Calculated properties

When Co_Sn (q = 0) (6-fold site) in CoAg2CuSn4 [P2/m] (32 atoms/cell) is calculated with r²SCAN, the electronic density of states near the Fermi level (within about 0.4 eV) is 0.467 states/eV per atom, the spin polarization around the Fermi energy is -15.41 %, the net spin magnetisation per cell is 5.348 μ_B and the highest spin moment of any atom is 2.086 μ_B.
When Sb_Se (3-fold site) in Bi2Se3O10 [C2/c] (1-in-6 replacement) is calculated with AM05, the net spin magnetisation per cell is 1 μ_B and the highest spin moment of any atom is 0.271 μ_B.
We ran r²SCAN on Sn_In in Mg2TiRh4In [P4/mmm] (1-in-4 replacement) and found that its ΔE_sub is -0.36 eV.
When Ga_Al in TiRuRhAl [F-43m] (1-in-8 replacement) is calculated with HSE06, the electronic density of states near the Fermi level (within about 0.4 eV) is 0.039 states/eV per atom.
We ran PET-MAD-S 1.6 (machine-learned potential) on TaPd2 [Immm] and found that its V/N is 15.5 A^3/atom. Experimentally, it has a volume of 15.36 Å³/atom (diffraction).
When BaPbSrCaTe4 [P2/m] is calculated with PBEsol, the V/N is 36.0 A^3/atom.
We ran r²SCAN on Zr4Ti2Ge3 [Amm2] and found that its ρ_calc is 6.496 g/cm3, its ⟨d_NN⟩ is 2.756 angstrom, its cell parameter a is 3.701 angstrom, its b is 12.71 angstrom, its cell length c is 7.375 angstrom and its Zr–neighbour distance averaged over the 11 closest atoms is 3.024 angstrom.
We ran GAM on MgTiAuAg(110) surface [F-43m] (thickness t = 6.8 Å) and found that its electronic density of states near the Fermi level (within about 0.2 eV) is 1.179 states/eV per atom.
When the (11-20) surface of Sr2PdAl [R3m] (17.4 Å film) is calculated with PBEsol, the electronic density of states near the Fermi level (within about 0.2 eV) is 0.804 states/eV per atom.
When As_Ge in Zr3TiVGe3 [P-31m] (1-in-12 replacement) is calculated with r²SCAN, the electronic density of states near the Fermi level (within about 0.4 eV) is 0.550 states/eV per atom.
We ran r²SCAN on B_i (q = 0) in nickel (Ni) [Fm-3m] (supercell size: 27 atoms, reference: pure elements) and found that its formation enthalpy is 0.66 eV.
We ran PBEsol on the (11-20) surface of indium bismuthide (InBi) [P-6m2] (thickness t = 15.4 Å) and found that its surface energy γ is 0.38 J/m^2.
When ScSbSe3 [Cm] is calculated with rVV10, the VRH shear modulus G is 22.13 GPa, the polycrystalline Young's modulus (Hill) is 55.84 GPa and the Poisson's ratio ν_H in the Hill approximation is 0.262.
When CaPtAuAl2 [P4/nmm] is calculated with PBEsol, the c33 is 136.1 GPa, the c44 is 33.25 GPa, the Poisson's ratio ν_H in the Hill approximation is 0.395, the longitudinal sound velocity v_l (polycrystalline) is 3.951 km/s, the transverse elastic wave velocity in the polycrystal is 1.646 km/s and the θ_D from the mean sound velocity is 207.2 K.
When zirconium monotelluride (ZrTe) [P-6m2] is calculated with r²SCAN, the electronic density of states near the Fermi level (within about 0.4 eV) is 0.233 states/eV per atom, the VRH shear modulus G is 59.34 GPa, the polycrystalline Young's modulus (Hill) is 148.6 GPa, the c11 is 138.1 GPa, the c12 is 61.68 GPa and the c13 is 80.41 GPa.
When the (0001) surface of Rh2Pt [P-3m1] (19.9 Å film) is calculated with r²SCAN+SOC, the electronic density of states near the Fermi level (within about 0.2 eV) is 1.544 states/eV per atom.